With hybrid DFT (HSE06), we obtain for kesterite SnBeCu2Se4 a calculated least direct gap of 1.23 eV and a calculated band gap with spin-orbit coupling of 1.14 eV.
In the lab, ZnS (F-43m) shows a band gap of 3.6 eV (sphalerite, at Γ). With DD-r2SCANH with spin-orbit coupling, we obtain for sphalerite (zinc sulphide) a calculated band gap of 4.0 eV.
Calculations on a (001)-oriented surface of Ti12HgPb7O32 in Cm with r2SCAN+rVV10 yield a surface energy of 0.3 J/m².
Calculations on Al5Rh4Ta in P4/mmm with DFT (r2SCAN) yield a mean energy of a set of vacancies of 1.13 eV.
Calculations on a (100)-oriented surface of orthorhombic neodymium chromite with DFT (r2SCAN) yield a surface energy of 1.7 J/m².
Calculations on a (11-22)-oriented surface of HgRbAs in P63/mmc with r2SCAN+rVV10 yield a surface energy of 0.5 J/m².
Calculations on Hf3Si in P42/n with r2SCAN+rVV10 yield a net moment of 0.0 μB per atom.
With r2SCAN+rVV10, we obtain for Hg2Mg3Se5 in C2 a volume of 27 Å³ per atom.
Calculations on a (11-22)-oriented surface of Ta2MgN3 in P63/mcm with DFT (r2SCAN) yield a work function of 3.9 eV.
With RPBE, we obtain for the (111) surface of Na2PbNiO4 in P2/m (remark: relaxed again to a volume 9% larger than its try's) an adsorption energy of O by RPBE of 2.96 eV, an adsorption energy of Cl by RPBE of -0.46 eV and an adsorption energy of O less that of Cl by RPBE of 3.42 eV.
Calculations on a dilute C impurity in Ti4HfN6 in Cmcm with DFT (r2SCAN) yield a heat of solution of C on N's site of 1.95 eV, a heat of solution of C on N's site at saturation of 2.26 eV and a change of volume by one atom of C on N's site of 1.3 Å³.
Calculations on a substitutional lead impurity at the gallium site (Pb_Ga) in Ga27As26N in P1 with the study of a defect in HSE06 (with r2SCAN's lattice and size correction) yield a defect's donor level by HSE06, below the conduction-band bottom of 0.42 eV, a defect's acceptor level by HSE06, above the valence-band top of 0.84 eV and a defect's deepest level by HSE06, from the nearer band edge of 0.42 eV.
Calculations on interstitial Ag in HgCdTe2 in R3m with r2SCAN+rVV10 yield a binding energy of one added Ag atom of -1.21 eV, a volume that one added Ag atom takes up of 19.5 Å³ and a change of the cell's net moment with one Ag atom added of 0.00 μB.
Experimentally, HfO2 (monoclinic, P21/c) has a smallest direct gap of 5.61 eV (powder, 300 K, diffuse reflectance). Calculations on orthorhombic-I HfO2 in Pbca with hybrid DFT (HSE06) yield a calculated least direct gap of 6.13 eV.
Calculations on NaSbP2S6 in P21 with r2SCAN+rVV10 yield a shear modulus of 12 GPa and a Young's modulus of 31 GPa.
Calculations on the (010) surface of MgAu14In in Amm2 with DFT (r2SCAN) yield a work function of 5.0 eV.
With r2SCAN+U, we obtain for V2In2O7 in C2/m a calculated least direct gap of 0.75 eV and a calculated band gap with spin-orbit coupling of 0.56 eV.
With DFT (r2SCAN), we obtain for chalcopyrite copper aluminium diselenide an elongation of the equilibrium shape of 1.28, a flatness of the equilibrium shape of 1, a share of the equilibrium shape on its main form of face of 46 %, a mean surface energy of the equilibrium shape of 0.49 J/m², a formation energy of a 5 nm particle of -0.667 eV per atom and a sphericity of the equilibrium shape of 0.92.
Calculations on a (21-31)-oriented surface of Ta2N (ditantalum nitride) in P-31m with DFT (r2SCAN) yield a surface energy of 2.8 J/m².
With hybrid DFT (HSE06), we obtain for LiInSnSe4 in I-4 a calculated least direct gap of 2.30 eV and a calculated band gap with spin-orbit coupling of 2.19 eV.
Calculations on TmNaS2 in R-3m with hybrid DFT (HSE06) (remark: 4f levels left out) yield a calculated band gap of 3.2 eV.
Calculations on Ti3TaC in C2/m with DFT (r2SCAN) yield a volume of 15 Å³ per atom.
Calculations on Al3Fe5Ge2 in Cmcm with DFT (r2SCAN) yield an energy of formation of -0.1 eV per atom.
Calculations on a (110)-oriented surface of Sb3O7F in Cmmm with DFT (r2SCAN) yield a surface energy of 0.7 J/m².